Calculated properties

WO3 in Pm-3m, biaxially strained by +1.5% in the (001) plane by HSE06@PBE → computed electronic band gap 2.1 eV [experiment: unstrained WO3 (P21/c): band gap = 2.7 eV]
Hf2ZrS6 in R-3, +2% biaxial strain in the (0001) plane, other dimensions held by PBE+D3(BJ) → computed electronic band gap 0.9 eV
Co3Cu in P4/mmm by PBEsol → computed electronic band gap 0.0 eV
enargite (Cu3AsS4), biaxially strained by +0.5% in the (001) plane by HSE06 → computed electronic band gap 0.7 eV [experiment: unstrained Cu3AsS4 (Pmn21): band gap = 1.24 eV]
MgPd3 in Cmmm by vdW-DF-C09 → computed electronic band gap 0.0 eV
TiSnS4 in P-3m1 by LDA (remark: doubtful: the gap is so narrow that the bands may be crossed or inverted) → computed electronic band gap 0.1 eV
SnPBr in P3m1, pressurized to 2 GPa by HSE06@PBE → computed electronic band gap 1.0 eV
gamma-GaSe in R3m by PBE → computed electronic band gap 0.8 eV [experiment: band gap = 2.0 eV]
WMoSe4, sheet, +2.4% uniaxial strain along a shortest lattice vector, other dimensions held by GLLB-SC → computed electronic band gap 2.0 eV
NbAs2 in C2/m by r2SCAN → computed electronic band gap 0.0 eV [experiment: band gap = 0 eV (a metal, no gap)]
Sr2MnWO6 in Fm-3m, using the Sr2CuWO6 cell parameters by PBEsol → computed electronic band gap 0.0 eV
MoO3 in Cmcm, biaxially strained by -2.4% in the (010) plane by GLLB-SC → computed electronic band gap 1.3 eV [experiment: unstrained MoO3 (α): band gap = 3.0 eV (approximate, reported values vary from 2.7 to 3.2 eV)]
Ag2PbSnSe4 in I-4, +2.25% shear strain between [110] and [001] by PBE+D3(BJ) → computed electronic band gap 0.5 eV
Cs2YAsSe in P-6m2, +1.6% [11-20] uniaxial strain by PBEsol+SOC → computed electronic band gap 0.0 eV
MgZn3S4 in Cm by HSE06@PBE → computed electronic band gap 3.4 eV [experiment: Zn0.75Mg0.25S (alloy, P63mc): band gap = 3.95 eV (film, 300 K, optical transmission)]
ScLaCrGa6 in F-43m, using the SmLaCrGa6 cell parameters by r2SCAN → computed electronic band gap 0.0 eV
rock-salt LiF by PBE → computed electronic band gap 9.4 eV [experiment: band gap = 13.7 eV (rock salt, mostly low-temperature values)]
CdGePSb in R3m, using the CdGePAs cell parameters by PBE → computed electronic band gap 0.0 eV
YScSi2O7 in C2 by GW (G₀W₀@PBEsol) → computed electronic band gap 7.5 eV
MoVSeTe3 in P3m1 by LDA → computed electronic band gap 0.0 eV
2H-CuGaO2 in P63/mmc, -1% biaxial strain in the (0001) plane by HSE06+D3(BJ)-ATM → computed electronic band gap 2.2 eV [experiment: unstrained CuGaO2 (delafossite): optical gap = 3.6 eV (direct absorption edge)]
double perovskite Cs2NaBiI6, biaxially strained by +0.75% in the (111) plane by HSE06@PBE → computed electronic band gap 3.0 eV
Li3SbO4 in I4/mmm, biaxially strained by +2.4% in the (001) plane by HSEsol → computed electronic band gap 3.4 eV
Pd2GeSi in Pmn2_1, biaxially strained by -3% in the (010) plane by PW91 → computed electronic band gap 0.0 eV
W2Se3Te in P3m1, P3m1 ordered phase, 6% dissimilar pairs by HSE06@PBE → computed electronic band gap 1.3 eV
LaAsO4 in I4_1/amd, pressurized to 8 GPa by LDA → computed electronic band gap 4.2 eV
MnSbO3 in C2/c, (100)-layered antiferromagnetic order by HSE06 → computed electronic band gap 2.4 eV
half-Heusler HfNiSn in F-43m, -3% [111] uniaxial strain by GW (G₀W₀@PBEsol) → computed electronic band gap 0.6 eV [experiment: HfNiSn (F-43m): band gap = 0.49 eV (roughly, above 200 K, from the activation of conduction, on a single crystal)]
Rh2O3(II)-type Al2O3 by HSE06@PBE → computed electronic band gap 7.4 eV [experiment: Al2O3 (α (sapphire), R-3c): band gap = 8.8 eV]
Eu3Sb5O12 in I-43m by PBEsol → computed electronic band gap 0.0 eV
CuPt-ordered Ga2PAs by HSE06 → computed electronic band gap 1.9 eV [experiment: GaP0.5As0.5 (alloy, F-43m): band gap = 2.05 eV]
Mg3Zn2O5 in I4/mmm by HSEsol → computed electronic band gap 4.0 eV